Calculated properties

According to GGA-PBE, trigonal Ag2Al3 (P-3m1) has an average volume per atom of 18 Å^3/atom.
At the vdW-DF-cx level, monoclinic ordered Hf0.25Zr0.375Ti0.375N (P2/m) ((001)-plane biaxial strain: -4.5%) shows an average volume per atom of 10 Å^3/atom.
According to GGA-PBEsol, orthorhombic ordered In0.75Ga0.25As0.25Sb0.75 (Pmm2) has an average volume per atom of 31 Å^3/atom.
At the EAM (force field) level, trigonal NiPt (P-3m1) shows an average volume per atom of 13 Å^3/atom.
According to GGA-PBEsol, monoclinic AuCu5Sn4Bi2 (Cm) ((001)-plane biaxial strain: -1.5%) has an average volume per atom of 20 Å^3/atom.
According to LDA, Li2NbTaO6 (R3) has an average volume per atom of 11 Å^3/atom.
At the PET-MAD-S 1.6 (machine-learned potential) level, hexagonal KPb2PCl2 (P-6m2) (under 6 GPa pressure) shows an average volume per atom of 25 Å^3/atom.
According to GGA-PBEsol, Cs2MnTe2 (Ibam) (-4.5% uniaxial strain along [010]) has an average volume per atom of 41 Å^3/atom. Measurements on unstrained Cs2MnTe2 (Ibam) find a volume of 43.20 Å³/atom (diffraction).
According to GGA-PBE, Sn3Si5 (R3m) has an average volume per atom of 26 Å^3/atom.
According to PET-OMAD-S (machine-learned potential), monoclinic Ag2CuSn (P21/m) ((100)-plane biaxial strain: +1.5%) has an average volume per atom of 17 Å^3/atom.
At the GGA-PBE level, Pt2Si (I4/mmm) shows an average volume per atom of 16 Å^3/atom. Measurements on it find a volume of 15.49 Å³/atom (diffraction).
At the GGA-PBE level, trigonal ordered Mg0.25Zn0.75S (P3m1) shows an average volume per atom of 21 Å^3/atom.